Calculated properties

Ru4FeAl3 (space group P4/mmm) by HSE => average DOS within approximately ±0.4 eV of the Fermi level 0.456 states/eV per atom, highest spin moment of any atom 3.293 μB
tetragonal ZnTa<sub>2</sub>O<sub>6</sub> (zinc tantalate) (space group P4<sub>2</sub>/mnm, No. 136), point defect Re<sub>Ta</sub>, site fraction 1/8 by r²SCAN (remark: doubtful) => highest spin moment of any atom 1.081 μB
cubic MgTaIrZn(110) surface (space group F-43m, No. 216), thickness t = 8.9 Å by LDA => vacuum work function 4.58 eV
cubic ordered Mg<sub>0.5</sub>Zn<sub>0.5</sub>Ni<sub>2</sub> (space group F-43m, No. 216), point defect Ag<sub>Zn</sub>, site fraction 1/4 by SCAN (remark: doubtful: it includes the strain energy of another functional's geometry) => substitution energy 0.43 eV
Nb2WS6 (space group C2/m), sheet, 1 layer by r2SCAN+D3(BJ) => average nearest-neighbor distance ⟨d<sub>NN</sub>⟩ 2.419 angstrom, geometric thickness (center to center of the outermost atoms) 3.214 angstrom, lattice parameter a 3.359 angstrom, lattice parameter b 17.21 angstrom
La3NiIn5 (space group P31m), neutral In vacancy (9-fold site), 27-atom cell by r²SCAN => average nearest-neighbor outward relaxation at the defect site -0.041 angstrom, largest host-atom relaxation distance 0.097 angstrom
rhombohedral Ru<sub>5</sub>Rh (space group R32, No. 155), neutral point defect C<sub>i</sub>, 24-atom simulation cell, Ru-rich chemical potentials by HSE (remark: doubtful: it includes the strain energy of another functional's geometry) => formation enthalpy 1.65 eV
monoclinic ZrSn<sub>3</sub>Se<sub>8</sub> (space group P2/m, No. 10), ultrathin sheet, 2 layers thick by HISS => computed E<sub>gap</sub> 1.15 eV
hexagonal Y<sub>3</sub>FeAl<sub>3</sub>Sn<sub>2</sub> (space group P-62m, No. 189) by PET-OMat-S (machine-learned potential) => volume 21.8 Å3/atom
monoclinic GeO<sub>2</sub> (germanium dioxide) (space group C2/m, No. 12), (001) slab, thickness t = 15.1 Å by HSE => γ<sub>surf</sub> 0.58 J/m2
In7GaTe4Se4 (space group Pm) by PET-MAD-S 1.6+D3(BJ) (machine-learned potential) => incompressibility 27 GPa
orthorhombic SrPtAl<sub>2</sub>Si (space group Fmm2, No. 42) by r²SCAN => volume 19.6 Å3/atom
trigonal HfZr<sub>2</sub>SnSe<sub>8</sub> (space group P-3m1, No. 164), point defect Nb<sub>Hf</sub>, site fraction 1/4 by HSE06+D3(BJ) (remark: doubtful: it includes the strain energy of another functional's geometry) => substitution energy 2.46 eV
tetragonal CaSnSe<sub>2</sub> (space group P4/mmm, No. 123) by vdW-DF2 => second-order elastic constant C<sub>44</sub> 18.08 GPa, Hill-averaged Poisson ratio 0.248, longitudinal wave speed c<sub>L</sub> in a polycrystal 4.176 km/s, v<sub>t</sub> (polycrystal) 2.418 km/s, Debye temperature Θ<sub>D</sub> from the average sound velocity 258.6 K
monoclinic Hf<sub>2</sub>PtS<sub>3</sub>Se<sub>3</sub> (space group Cm, No. 8), ultrathin sheet, 1 ML by HISS => IP 6.50 eV
orthorhombic MnGa<sub>2</sub>SbO<sub>8</sub> (space group Cmmm, No. 65), point defect Si<sub>Ga</sub>, site fraction 1/4 by PBEsol+DMFT => largest long-lived d-shell local moment in the paramagnetic state 2.949 μB, largest instantaneous d-shell moment m<sub>inst</sub> 3.166 μB
CsCl-type AgCd(110) surface, thickness t = 7.0 Å by LDA => γ<sub>surf</sub> 0.99 J/m2
rhombohedral ordered Ag<sub>3</sub>In<sub>0.5</sub>Al<sub>0.5</sub>(11-20) surface (space group R-3, No. 148), thickness t = 3.8 Å by HSEsol => vacuum work function 4.36 eV
hexagonal Ti<sub>2</sub>Cu<sub>3</sub>Al (space group P6<sub>3</sub>/mmc, No. 194), neutral point defect V<sub>Al</sub>, 36 atoms per supercell by r²SCAN (remark: doubtful) => total spin magnetic moment of the cell 19.09 μB
AgGaSeTe (space group I212121) by r²SCAN => lattice parameter a 6.103 angstrom, lattice parameter b 6.313 angstrom, lattice parameter c 11.50 angstrom
LaIr2Ge2 (space group P4/nmm) by LDA => computed E<sub>gap</sub> 0.00 eV [experimental value: band gap = 0 eV (a metal, no gap)]
HfZr4Zn3 (space group P4/mmm), Lu substituting for Zr (next to 4 Hf, 4 Zn and 4 Zr), 1 in 16 by r²SCAN (remark: doubtful: it relaxed to a cell whose proportions differ from the given one's by over 8%) => substitution energy 0.14 eV
cubic Co<sub>20</sub>Al<sub>3</sub>B<sub>6</sub> (space group Fm-3m, No. 225), point defect N<sub>B</sub>, site fraction 1/6 by HSE => total spin magnetic moment of the cell 28.33 μB, highest spin moment of any atom 1.753 μB
orthorhombic Sc<sub>3</sub>P (space group Pnma, No. 62) by rev-vdW-DF2 => average DOS within approximately ±0.4 eV of the Fermi level 1.098 states/eV per atom